Q: What does r²SCAN give for the (2 1 0) surface of CdAs (space group Pbca)?
A: The surface energy is 0.56 J/m^2.

Task: estimate the r²SCAN result for LiNbO3-type MgTiO3 (space group R3c).
Answer: volume per atom 10.2 Å^3/atom
As measured, MgTiO3 (R-3) has a volume of 10.26 Å³/atom (diffraction).